Simulation summary

Formula  Symmetry  System  Theory  Remark  Result  experiment
Ta2Te3  C2/m  -  r2SCAN+rVV10  -  √⟨u²⟩ per Cartesian component for Ta at 298 K 0.083 Å; √⟨u²⟩ per Cartesian component for Te at 298 K 0.089 Å  -
Sr6YRh(BO3)6  R-3  electrons  HSE06 with spin–orbit coupling  The electrons are so heavy that they may hop rather than move in bands, which the calculation assumes  peak thermoelectric power factor per relaxation time at 300 K 7.5 ×10¹⁰ W/(m K² s); peak thermoelectric power factor per relaxation time at 600 K 6.9 ×10¹⁰ W/(m K² s); peak thermoelectric power factor per relaxation time at 900 K 5.4 ×10¹⁰ W/(m K² s)  -
O3U  P212121, No. 19  -  r2SCAN meta-GGA  -  averaged U self-IFC 593 N/m; averaged O self-IFC 183 N/m  -
half-Heusler AsIrTi  F-43m, No. 216  -  r2SCAN meta-GGA  -  vibrational frequency with the highest IR intensity 257 cm⁻¹; intensity of the strongest IR band 747 km/mol; ΣI_IR 1180 km/mol; ωLO,max 290 cm⁻¹  -
BS3Tl  P21/c, No. 14  -  r2SCAN meta-GGA  -  ωLO,max 749 cm⁻¹  -
type-II clathrate Ge  -  hole-type charge carriers  HSE06 hybrid DFT  -  Seebeck coefficient at 600 K and a carrier concentration of 1e+18 cm⁻³ 679 μV K⁻¹; Seebeck coefficient at 600 K and a carrier concentration of 1e+19 cm⁻³ 482 μV K⁻¹; Seebeck coefficient at 600 K and a carrier concentration of 1e+20 cm⁻³ 290 μV K⁻¹; Seebeck coefficient at 600 K and a carrier concentration of 1e+21 cm⁻³ 131 μV K⁻¹  -
Lu6Ge4O17  P2/c  -  r2SCAN meta-GGA  -  Lu-projected ⟨ωph⟩ 135 cm⁻¹; Ge-projected ⟨ωph⟩ 309 cm⁻¹; O-projected ⟨ωph⟩ 458 cm⁻¹  -
Bi2La4O9  P1, No. 1  absolute temperature 300 K  r2SCAN meta-GGA  -  frequency at which the normalised accumulated lattice thermal conductivity for 100 nm crystallites reaches 50% 35 cm⁻¹; frequency at which the normalised accumulated lattice thermal conductivity for 100 nm crystallites reaches 90% 219 cm⁻¹  -
HfO6SrW  P-31c, No. 163  -  r2SCAN meta-GGA  -  u_rms of Sr along c at 298 K 0.079 Å; rms vibrational amplitude of strontium in a direction perpendicular to c at 298 K 0.104 Å; u_rms of Hf along c at 298 K 0.106 Å; rms vibrational amplitude of hafnium in a direction perpendicular to c at 298 K 0.074 Å; u_rms of W along c at 298 K 0.091 Å; rms vibrational amplitude of tungsten in a direction perpendicular to c at 298 K 0.071 Å  -
Ca2Se6Tl3U  C2/m, No. 12  -  r2SCAN+rVV10  without LO-TO splitting  highest phonon wavenumber at q = 0 (without LO–TO splitting) 204 cm⁻¹  -
Sr2PtIrO6  C2/m  Sr 3d5/2 core level  HSE06 hybrid DFT  -  EB measured from E_VBM 130.29 eV  -
LiHgPO4  P-421m  holes  r2SCAN with spin–orbit coupling  -  peak thermoelectric power factor per relaxation time at 300 K 27 ×10¹⁰ W/(m K² s); peak thermoelectric power factor per relaxation time at 600 K 54 ×10¹⁰ W/(m K² s); peak thermoelectric power factor per relaxation time at 900 K 68 ×10¹⁰ W/(m K² s)  -
AlNdPt  Pnma, No. 62  -  r2SCAN meta-GGA  -  bulk resistivity at room temperature 62.0 μΩ cm  -
Cd2S3Zn  Imm2, No. 44  hole-type charge carriers  HSE06 with spin–orbit coupling  -  maximum PF/τ at 300 K with a Seebeck coefficient of at least 100 μV/K in magnitude 14 ×10¹⁰ W/(m K² s)  -
Te5Zr  Cmcm, No. 63  absolute temperature 300 K  r2SCAN+rVV10  -  lattice contribution to the thermal conductivity 2.1 W/(m K); kL (no isotope scattering) 2.1 W/(m K); phonon thermal conductivity for a grain size of 100 nm 1.6 W/(m K); phonon thermal diffusivity 1.8 mm²/s; constant-volume heat capacity 1.19 MJ/(m³ K); heat-capacity-weighted mean anharmonic linewidth relative to frequency (%) 2.1  thermal conductivity 2.2 W/(m K) (polycrystal, 295 K, PPMS)
O2Se2SnSr2  C2/m, No. 12  -  r2SCAN meta-GGA  -  rms displacement u_rms of O along [100] at T = 298 K 0.080 Å; RMS atomic displacement (O, b axis, 298 K) 0.099 Å; u_rms of O along c at 298 K 0.102 Å; rms displacement u_rms of Se along [100] at T = 298 K 0.105 Å; RMS atomic displacement (Se, b axis, 298 K) 0.101 Å; u_rms of Se along c at 298 K 0.093 Å  -
Cd8SeTe7  F-43m, No. 216  -  r2SCAN and r2SCAN+rVV10  signs depend on the cell's orientation  electrooptic constant r41 5.38 pm/V  -
FLa2NSe  C2/m, No. 12  -  r2SCAN meta-GGA  -  max. phonon frequency 551 cm⁻¹; highest Γ-point LO phonon wavenumber 551 cm⁻¹; ⟨ωph⟩ 208 cm⁻¹; Debye temperature ΘD based on the mean phonon frequency ⟨ω⟩ 400 K; widest gap in the phonon density of states 13 cm⁻¹; zero-point energy 38.8 meV atom⁻¹  -
BaNb2O6  P-31m, No. 162  -  r2SCAN meta-GGA  -  distance to the convex hull 16 meV atom⁻¹; cohesive energy 6.65 eV per atom; density 4.95 g/cc  BaNb2O6 (phase not stated): density 5.44 g/cm³
KMgSb  P4/nmm, No. 129  hole-type charge carriers  HSE06 with spin–orbit coupling  -  Seebeck coefficient at 900 K and a carrier concentration of 1e+18 cm⁻³ 644 μV K⁻¹; Seebeck coefficient at 900 K and a carrier concentration of 1e+19 cm⁻³ 447 μV K⁻¹; Seebeck coefficient at 900 K and a carrier concentration of 1e+20 cm⁻³ 256 μV K⁻¹; Seebeck coefficient at 900 K and a carrier concentration of 1e+21 cm⁻³ 105 μV K⁻¹  -
Br4K2Pd  P4/mmm, No. 123  conduction electrons  r2SCAN with spin–orbit coupling  -  peak thermoelectric power factor per relaxation time at 300 K 7.5 ×10¹⁰ W/(m K² s); peak thermoelectric power factor per relaxation time at 600 K 20 ×10¹⁰ W/(m K² s); peak thermoelectric power factor per relaxation time at 900 K 29 ×10¹⁰ W/(m K² s)  -
YbAl2S4  Cccm  at 600 K  r2SCAN meta-GGA  -  50% quantile of the κL-weighted phonon frequency distribution 120 cm⁻¹; 90% quantile of the κL-weighted phonon frequency distribution 317 cm⁻¹  -
Au3Sb4Y3  I-43d, No. 220  absolute temperature 600 K  r2SCAN meta-GGA  -  heat-carrier mean free path (median) 23 nm; median group speed of heat-conducting phonon modes 1.9 km s⁻¹; median phonon lifetime (heat-carrying modes) 12 ps  -
Al3Mo  C2/m, No. 12  hole-type charge carriers  r2SCAN with spin–orbit coupling  The undoped crystal's own electrons and holes change the coefficient by 10 μV/K or more up to 10²⁰ per cm³ at 300 K, up to 10²¹ at 600 K and up to 10²¹ at 900 K, and the second set's often at heavier doping and lower temperature too. Those values, of which some even have their sign reversed, hang on the overlap, and on giving electrons and holes the same relaxation time. HSE06 gives these bands a gap of 0.09 eV  Seebeck coefficient at 900 K and a carrier concentration of 1e+18 cm⁻³ -81 μV K⁻¹; Seebeck coefficient at 900 K and a carrier concentration of 1e+19 cm⁻³ -78 μV K⁻¹; Seebeck coefficient at 900 K and a carrier concentration of 1e+20 cm⁻³ -50 μV K⁻¹; Seebeck coefficient at 900 K and a carrier concentration of 1e+21 cm⁻³ 68 μV K⁻¹  -